DFT results

PET-OMat-S (machine-learned potential) run on Ti3InN4 (Pm-3m, #221) finished: volume = 10.5 Å³/atom
GGA-PBE run on Sb2TiScO6 (Pmm2) finished: volume = 14.1 Å³/atom
DFT-LDA run on ordered PbS0.5Se0.5 (P4/mmm, #123), -2.4% biaxial strain in the (110) plane finished: volume = 25.1 Å³/atom
MACE-MPA-0 (machine-learned potential) run on SrTaNO2 (Pmm2) (remark: doubtful) finished: volume = 13.5 Å³/atom
GGA-PBEsol run on VTi3Si8 (Pmm2, #25) finished: volume = 13.6 Å³/atom
PET-OMat-S (machine-learned potential) run on Cu4O3 (I41/amd) finished: volume = 12.2 Å³/atom; vs experimental value: volume = 12.09 Å³/atom (diffraction)
GGA-PBE run on Nb4TiN5 (I4/mmm, #139), +1% biaxial strain in the (100) plane finished: volume = 10.7 Å³/atom
PBE+U run on NbWO4 (Cmmm) finished: volume = 11.6 Å³/atom
GGA-PBEsol run on Ag6GaBi (Pmm2, #25) finished: volume = 18.8 Å³/atom
MACE-MPA-0 (machine-learned potential) run on AlNO4 (I-4, #82) finished: volume = 11.3 Å³/atom
vdW-DF run on simple cubic germanium finished: volume = 22.4 Å³/atom; vs experimental value: Ge (Fd-3m): volume = 22.63 Å³/atom (diffraction)
r2SCAN+D3(BJ) run on ordered ReS0.5Se1.5 (P-3m1, #164) (remark: doubtful: it relaxed to a cell whose proportions differ from the given one's by over 8%) finished: volume = 19.8 Å³/atom
revPBE run on TaVN2 (Pmm2), -1% uniaxial strain along [100] finished: volume = 9.9 Å³/atom
GGA-PBEsol run on PtHgO2 (P21/c, #14) finished: volume = 14.9 Å³/atom
r2SCAN meta-GGA run on GeSi3C3Sn (Cm, #8), -0.5% biaxial strain in the (100) plane finished: volume = 13.7 Å³/atom
PBE+SOC run on CdHgSeTe (P3m1), -3% biaxial strain in the (0001) plane finished: volume = 32.0 Å³/atom
PBE+D3(BJ) run on TaGaF5 (Immm, #71) finished: volume = 20.5 Å³/atom
r2SCAN meta-GGA run on MgCdZrGeO6 (R3, #146) finished: volume = 11.2 Å³/atom
r2SCAN meta-GGA run on SrAl4 (I4/mmm, #139) finished: volume = 22.2 Å³/atom
GGA-PBEsol run on YSc2GaN4 (Cm, #8), at 16 GPa finished: volume = 10.8 Å³/atom
r2SCAN+SOC run on ThSbSe (P4/nmm) finished: volume = 26.9 Å³/atom
GGA-PBEsol run on Mg3Ag4In (R-3m), +1% biaxial strain in the (0001) plane finished: volume = 18.3 Å³/atom
GFN1-xTB (tight binding) run on In4BP5 (Cm), +2% biaxial strain in the (001) plane finished: volume = 23.7 Å³/atom
PET-MAD-S 1.6 (machine-learned potential) run on Si2CGe (Pmn21, #31), +0.75% biaxial strain in the (001) plane finished: volume = 14.9 Å³/atom
WC run on Sb (P4/mmm) finished: volume = 28.7 Å³/atom; vs experimental value: Sb (R-3m): volume = 30.21 Å³/atom (299 K, diffraction)
DFT-LDA run on ZrWGe (Ima2, #46) finished: volume = 16.8 Å³/atom
rev-vdW-DF2 run on SnMgO2 (Imma, #74), +1% biaxial strain in the (001) plane finished: volume = 17.0 Å³/atom
CHGNet 0.3.0 (machine-learned potential) run on ScPb2SbO6 (P4/mmm, #123), at 4 GPa finished: volume = 13.5 Å³/atom
GGA-PBEsol run on MoFe2B4 (Immm), -0.5% uniaxial strain along [010] finished: volume = 8.1 Å³/atom; vs experimental value: unstrained MoFe2B4 (Immm): volume = 8.47 Å³/atom (diffraction)
GGA-PBEsol run on PbSn4Se5 (I4/mmm), +1.6% biaxial strain in the (001) plane finished: volume = 27.5 Å³/atom
r2SCAN meta-GGA run on Ca3SiTe (P-6m2, #187) finished: volume = 30.3 Å³/atom
GGA-PBEsol run on Sn3Si4Ge7 (R3m, #160), R3m order with 43% unlike pairs finished: volume = 24.2 Å³/atom